Computed values

Crystal & Symmetry & System & expt. & Theory & Remark & Result \\
\hline
IrCoAl2 & Fm-3m & - & - & DFT-PBEsol & - & electron-phonon coupling constant λ 0.121; electrons' mean free path at 300 K 61.81 nm \\
tetragonal Fe4Ir & I4/m, no. 87 & +3% strain applied along the [110] axis & - & HISS & - & calculated band gap 0.00 eV \\
tetragonal LaZn3Si & I4mm, no. 107 & - & - & r2SCAN+rVV10 & - & density of states within about 0.2 eV of the Fermi level 0.255 states/eV per atom \\
hexagonal YRh3Sn2 & P6mm, no. 183 & - & - & PET-OMat-S (machine-learned potential) & - & lowest optical phonon at the zone centre (negative if imaginary) 73.45 cm⁻¹ \\
rhombohedral ZnAl4As4Se & R3m, no. 160 & - & - & PET-OMat-S (machine-learned potential) & - & volume 23.6 Å³ per atom \\
trigonal Na3IF2 & P-3m1, no. 164 & - & - & PET-MAD-S 1.6 (machine-learned potential) & - & volume 18.4 Å³ per atom \\
monoclinic HfZrPtS6 & Cm, no. 8 & - & - & TASK & - & mean electron mass 1.27 electron masses \\
monoclinic VPt2Se4Te2 & C2/m, no. 12 & - & - & PBEsol+DMFT & - & largest lasting moment of a d shell in the paramagnet 1.984 μB; largest instantaneous moment of a d shell 2.457 μB; mass enhancement of the quasiparticles 3.194 \\
orthorhombic Ba2Tl2O5 & Ima2, no. 46 & +1.2% (001) biaxial strain & unstrained Ba2Tl2O5 (Pnma): volume = 18.17 Å³/atom (diffraction) & PET-MAD-S 1.6 (machine-learned potential) & - & volume 18.5 Å³ per atom \\
tetragonal TiAg5 & P4/mmm, no. 123 & with the lattice vectors of ZrAg5 & - & SCAN & - & density of states within about 0.2 eV of the Fermi level 0.463 states/eV per atom; spin polarisation near the Fermi level 15.08 %; largest spin moment on one atom 1.022 μB \\
monoclinic LuSc3C2F4 & Cm, no. 8 & - & - & r2SCAN+D3(BJ) & doubtful & mean electron mass 0.66 electron masses \\
hexagonal Ti6HfAl & P-6m2, no. 187 & +0.5% (0001) biaxial strain & - & WC & - & density of states within about 0.2 eV of the Fermi level 0.941 states/eV per atom \\
monoclinic Cd3Al3Bi3SeS2 & Cm, no. 8 & with the lattice vectors of Cd3Ga3Bi3SeS2 & - & hybrid DFT (HSE06) & - & calculated band gap 0.19 eV \\
orthorhombic AuCu4In3 & Pmm2, no. 25 & - & - & optB86b-vdW & - & density of states within about 0.4 eV of the Fermi level 0.400 states/eV per atom \\
tetragonal PtZnAu2 & I4/mmm, no. 139 & - & - & DFT (r2SCAN) & - & density 16.84 g/cm³; mean distance to the nearest neighbour 2.743 Å; lattice constant a 4.016 Å; lattice constant c 16.00 Å; mean distance from Au to its 12 nearest neighbours 2.871 Å; mean distance from Zn to its 12 nearest neighbours 2.844 Å \\
monoclinic AlNbO4 & P2/c, no. 13 & - & - & DFT (r2SCAN) & doubtful & hole mass (harmonic mean over directions) 2.018 m_e \\
orthorhombic Sc3P2Se & Immm, no. 71 & with the lattice vectors of Sc3As2Se & - & hybrid DFT (HSE06) & - & lowest optical phonon at the zone centre (negative if imaginary) 126.4 cm⁻¹ \\
cubic ScZrRh2 & Fm-3m, no. 225 & - & - & DFT-PBEsol & - & volume 16.7 Å³ per atom \\
tetragonal MoFe3Si2 & P4/mmm, no. 123 & - & - & MACE-MPA-0 (machine-learned potential) & - & shear modulus (Hill average) 128.3 GPa; Young's modulus (Hill average) 323.6 GPa; elastic constant C11 390.1 GPa; elastic constant C12 122.1 GPa; elastic constant C13 161.2 GPa; elastic constant C33 363.2 GPa \\
tetragonal ZrTa2W & P4/mmm, no. 123 & - & - & DFT-PBEsol & - & calculated band gap 0.00 eV \\
monoclinic NaAgO2 & C2/m, no. 12 & - & - & WC & doubtful: it includes the strain energy of another functional's geometry & energy of formation -0.70 eV per atom \\
rhombohedral CsErTe2 & R-3m, no. 166 & - & - & HISS & not the ground state & net moment 0.75 μB per atom \\
monoclinic VPt & P21/m, no. 11 & with the lattice vectors of VNi & - & DFT (r2SCAN) & - & density of states within about 0.2 eV of the Fermi level 0.753 states/eV per atom; mean Fermi velocity 4.043 10⁵ m/s \\
trigonal HfSnS4 & P3m1, no. 156 & +0.75% (0001) biaxial strain & - & r2SCAN+D3(BJ) & - & strain normal to the (0001) plane -0.410 % \\